Calculated properties

Crystal; Symmetry; Case; Functional; Remark; Result; experimental value
galena (PbS); Fm-3m; +0.5% biaxial strain in the (001) plane; DFT (LDA); -; lowest q = 0 optical phonon frequency ν_opt (minus sign if imaginary) 44.93 cm^-1; -
hexagonal diamond Si; P63/mmc; -; DFT-r2SCAN; -; average volume per atom 20.1 Å³/atom; Si (Fd-3m): volume = 20.02 Å³/atom (diffraction)
ordered AgGa₀.₅Al₀.₅O₂; P3̄m1, No. 164; -; MACE-MPA-0 (machine-learned potential); -; lowest q = 0 optical phonon frequency ν_opt (minus sign if imaginary) 54.04 cm^-1; -
TaVS₅; I4mm, No. 107; -; DFT-PBEsol; doubtful: it includes the strain energy of another functional's geometry; E_f -0.47 eV/atom; -
Ba₂CrReO₆; Fm3̄m, No. 225; -; MACE-MPA-0 (machine-learned potential); without LO-TO splitting; top zone-centre optical mode 606 cm^-1; -
TaSi₂; I4/mmm, No. 139; same cell size and shape as ZrSi₂; DFT-PBE; -; lowest q = 0 optical phonon frequency ν_opt (minus sign if imaginary) 153.0 cm^-1; -
ordered PbZr₀.₅Hf₀.₅O₃; P4mm, No. 99; -; DFT-HSE06; -; calculated min. direct gap 3.718 eV; -
TiO₂-II; Pbcn, No. 60; -; DFT-PBEsol; -; average volume per atom 10.2 Å³/atom; TiO2 (P42/mnm): volume = 10.38 Å³/atom (diffraction)
ZnO; F-43m; -; DFT-PBE; without LO-TO splitting; top zone-centre optical mode 359 cm^-1; ZnO (P63mc): highest zone-centre phonon = 552 cm⁻¹ (the silent B1 mode, at 10 K, by inelastic neutron scattering, on a single crystal)
LiCrS₂; C2/m, No. 12; -1.6% isotropic strain within the (001) plane; DFT-r2SCAN; -; net magnetic moment μ 0.00 μ_B/atom; -
Ti₄AgCu₃; Amm2, No. 38; +2% isotropic strain within the (001) plane; DFT-PBEsol; -; "maximum distance from Ag to its first-shell neighbors 2.726 Å; (001) out-of-plane strain -2.180 %"; -
Y₂Sc₂InN₅; R3m, No. 160; -; AM05; -; average volume per atom 12.8 Å³/atom; -
InNaO; P4/mmm, No. 123; -; DFT-PBEsol; -; "a 3.348 Å; c-axis lattice parameter 4.446 Å; mass density 5.126 g/cc; average nearest-neighbour interatomic distance 2.271 Å"; -
Hf₃VSe₈; -; 2D sheet, in-plane strain: +1.6%, biaxial; PET-OMAD-S (machine-learned potential); -; "E_strained − E_unstrained 4.033 meV atom⁻¹; average in-plane stress (tensile positive) 1.047 N/m"; -
Zn5S3Te2; R3m; -3% uniaxial strain along [11-20], other dimensions held; DFT-PBEsol; -; "E_strained − E_unstrained 8.510 meV atom⁻¹; stress along the uniaxial loading direction (positive for tension) -3.467 GPa"; -
ordered Ta₀.₅Nb₀.₅O₂; Cmmm, No. 65; -; DFT-PBEsol; -; lowest q = 0 optical phonon frequency ν_opt (minus sign if imaginary) 103.0 cm^-1; -